Computed values

PBE+SOC run on Lu4IrAuAg2 (space group R-3m) finished: density of electronic states g(E) within roughly 0.2 eV on either side of the Fermi level = 0.557 states/eV per atom
SevenNet-0 (machine-learned potential) run on TiCr2MoN4 (space group Pmm2) finished: mean atomic volume = 9.3 Å3/atom
PBEsol run on RuCoSi2 (space group P21), -3% biaxial strain in the (001) plane, other dimensions held finished: average distance from each atom to its closest neighbor = 2.292 Å, min. Co–1NN distance = 2.282 Å, first-shell Co bond distance (max.) = 2.799 Å
r2SCAN run on Ge3Sn (space group P21/m) finished: calculated density = 5.415 g cm⁻³, average distance from each atom to its closest neighbor = 2.525 Å, a-axis lattice constant = 6.879 Å, lattice constant b = 4.135 Å, lattice parameter c = 7.257 Å, conventional-cell β = 90.12 deg
HSE06 run on MoSnS4, sheet (remark: doubtful: this k-mesh is coarse for a metal) finished: electron work function = 5.91 eV
PBEsol run on BiFeO3 (space group R3m), at 8 GPa finished: mean atomic volume = 10.9 Å3/atom [expt.: BiFeO3 (R3c) at ambient pressure: volume = 12.36 Å³/atom (296 K, diffraction)]
PET-OMat-S (machine-learned potential) run on HfSi4C5 (space group P3m1) (remark: without LO-TO splitting) finished: top zone-centre optical mode = 875 cm-1
rev-vdW-DF2 run on ZrSi4C3Ge2 (space group R3m) finished: formation energy per atom = 0.04 eV atom⁻¹